First-principles data

According to SevenNet-l3i5 (machine-learned potential), PbGeSiO6 (P2, no. 3) (remark: without LO-TO splitting) has an ω_max(Γ) of 1049 1/cm.

According to LDA, W2Pt (Fm-3m, no. 225) (remark: without LO-TO splitting) has an ω_max(Γ) of 139 1/cm.

According to LDA, 4H-GeC (P6_3mc, no. 186) (remark: without LO-TO splitting) has an ω_max(Γ) of 794 1/cm.

According to PBE, B1 TiC (remark: without LO-TO splitting) has an ω_max(Γ) of 514 1/cm.

According to r2SCAN+D3(BJ), 1T-PtTe2 (remark: without LO-TO splitting) has an ω_max(Γ) of 171 1/cm.

At the PET-MAD-S 1.6 (machine-learned potential) level, In2Ga3AlSb6 (P3m1) (remark: without LO-TO splitting) shows an ω_max(Γ) of 316 1/cm.

At the RPBE level, Ba2YNbO6 (Fm-3m, no. 225) (on the lattice of Ba2ScNbO6) (remark: without LO-TO splitting) shows an ω_max(Γ) of 842 1/cm. Measurements on unstrained Ba2YNbO6 (Fm-3m) find a highest zone-centre phonon of 806 cm⁻¹ (powder, Raman).

According to PET-OMat-S (machine-learned potential), HfMoS5 (I4mm, no. 107) (remark: without LO-TO splitting) has an ω_max(Γ) of 490 1/cm.